DFT results

Calculations on Zr3Sn (space group Fm-3m) (on the lattice of Ti3Sn) with DFT (PBEsol) yield a mean distance to the nearest neighbour of 2.822 Å and a mean distance from the Zr site to its 8 nearest neighbours of 2.822 Å.

Calculations on MnCoO2 (space group I41/amd) with DFT (PBE) yield a magnetic moment of 1.7 μB per atom.

Calculations on HfGeSi2O8 (space group Immm) (on the lattice of HfSnSi2O8) with HSE03 yield a computed band gap of 3.5 eV.

Calculations on YScInN3 (space group P3m1) with PW91 yield an electron effective mass of 0.48 electron masses.

Calculations on indium monotelluride (space group I4/mcm) with DFT (PBE) (remark: without LO-TO splitting) yield a highest zone-center phonon of 176 cm⁻¹.

Calculations on Fe3Au3O8 (space group R32) (-3% biaxial strain in the (0001) plane) with TPSS yield a density of states within about 0.4 eV of the Fermi level of 0.488 states/eV per atom, a spin polarisation near the Fermi level of -55.32 % and a largest spin moment on one atom of 2.416 μB.

With DFT (r2SCAN), we obtain for HfMo3N4 (space group P-3m1) (-4.5% biaxial strain in the (0001) plane, other dimensions held) a mean distance to the nearest neighbour of 2.132 Å, a shortest distance from Mo to its first shell of neighbours of 2.121 Å and a longest distance from Mo to its first shell of neighbours of 2.140 Å.

With PET-OMAD-S (machine-learned potential), we obtain for AgHg2GaS4 (space group Pmn2_1) (remark: without LO-TO splitting) a highest zone-center phonon of 337 cm⁻¹.

With PET-OMat-S (machine-learned potential), we obtain for ordered ZnS0.5Te0.5 (space group P6_3mc) (remark: without LO-TO splitting) a highest zone-center phonon of 306 cm⁻¹.

With DFT (PBE), we obtain for GaYAs2 (space group P3m1) (remark: doubtful: the gap is so narrow that the bands may be inverted) an electron effective mass of 0.05 electron masses.

With DFT (r2SCAN), we obtain for ReMn2O6 (space group P4_2/mnm) a largest spin moment on one atom of 4.000 μB.

Calculations on IrCo2 (space group P3m1) (+0.5% uniaxial strain along [1-100]) with DFT (PBE) yield a magnetic moment of 0.0 μB per atom.

With DFT (PBEsol), we obtain for NaFeNb2O6 (space group P4/mmm) (at 2.5 GPa) a density of states within about 0.2 eV of the Fermi level of 0.673 states/eV per atom, a spin polarisation near the Fermi level of -76.68 % and a largest spin moment on one atom of 3.419 μB.

With LAK, we obtain for α-Sn (space group Fd-3m) a Poisson's ratio (Hill average) of 0.227, a Vickers hardness (empirical estimate) of 3.590 GPa, a longitudinal speed of sound in a polycrystal of 3.605 km/s, a transverse speed of sound in a polycrystal of 2.142 km/s and an elastic Debye temperature of 210.0 K. Measurements on Sn (Fd-3m) find a Debye temperature of 210 K (gray). Measurements on Sn (I41/amd) find a Vickers hardness of 5 kgf/mm², or 0.049 GPa (typical value), a longitudinal speed of sound of 3380 m/s, or 3.38 km/s (293 K) and a transverse speed of sound of 1670 m/s (298 K, rolled). Measurements on Sn (tetragonal, I41/amd) find a Poisson's ratio of 0.33 (298 K).

Calculations on ScAlO3 (space group R32) with SevenNet-l3i5+D3(BJ) (machine-learned potential) yield a volume of 10 Å³ per atom. In the lab, ScAlO3 (Pnma) shows a volume of 9.30 Å³/atom (diffraction).

Calculations on Ni2Cu3 (space group R-3m) (+1% uniaxial strain along [0001]) with DFT (PBEsol) yield a density of states within about 0.2 eV of the Fermi level of 0.684 states/eV per atom, a spin polarisation near the Fermi level of -12.63 %, an energy relative to the unstrained cell of 1.027 meV/atom and a uniaxial stress, positive in tension of 2.840 GPa.

With DFT (PBE), we obtain for Pb2TiNbO6 (space group P4/mmm) a formation energy of -2.2 eV per atom.

Calculations on TiSi5N8 (space group I-4) with DFT (PBE) (remark: doubtful) yield a hole mass (harmonic mean over directions) of 1.606 m_e.

With HSE06@PBE, we obtain for InAl5P2As4 (space group Pmm2) a computed smallest direct gap of 2.043 eV.

Calculations on Mg2FeVO6 (space group P4/mmm) with PET-OMat-S (machine-learned potential) yield a lowest optical phonon at the zone centre (negative if imaginary) of -363.2 cm⁻¹.

Calculations on LaZn2 (space group P6/mmm) with DFT (r2SCAN) (remark: without LO-TO splitting) yield a highest zone-center phonon of 166 cm⁻¹.

Calculations on WCu (space group R-3m) (-2.25% biaxial strain in the (0001) plane, other dimensions held) with DFT (PBE) yield a density of states within about 0.2 eV of the Fermi level of 0.563 states/eV per atom and a mean Fermi velocity of 6.313 10⁵ m/s.

Calculations on CdZnSSe (space group P3m1) with DFT (PBEsol) yield a lowest optical phonon at the zone centre (negative if imaginary) of 44.49 cm⁻¹.

With optB88-vdW, we obtain for double perovskite cesium silver indium bromide a volume of 34 Å³ per atom.

With PBE+U, we obtain for NiVMoO7 (space group P-1) a formation energy of -1.8 eV per atom.

Calculations on Pb3Hg2Se5 (space group C2/m) with DFT (r2SCAN) yield a formation energy of -0.4 eV per atom.

With rigid-ion Morse (force field), we obtain for MgZnSn2O6 (space group R3) (remark: without LO-TO splitting) a highest zone-center phonon of 753 cm⁻¹.

With EAM (force field), we obtain for Fe6PtAu (space group P4/mmm) (+0.75% uniaxial strain along [110]) a volume of 12 Å³ per atom.

Calculations on Sn2Sb2O7 (space group P2_1/c) with MACE-MPA-0 (machine-learned potential) yield a lowest optical phonon at the zone centre (negative if imaginary) of -40.69 cm⁻¹.

Calculations on B2 nickel monoaluminide with SCAN yield a volume of 12 Å³ per atom. In experiments on it, the volume is 11.96 Å³/atom (diffraction).

With DFT (LDA), we obtain for ScAl3B2N6 (space group P3m1) a computed smallest direct gap of 2.957 eV.

With WC, we obtain for ordered Ta0.5Nb0.5C (space group P-6m2) a density of states within about 0.2 eV of the Fermi level of 0.432 states/eV per atom and a mean Fermi velocity of 6.123 10⁵ m/s.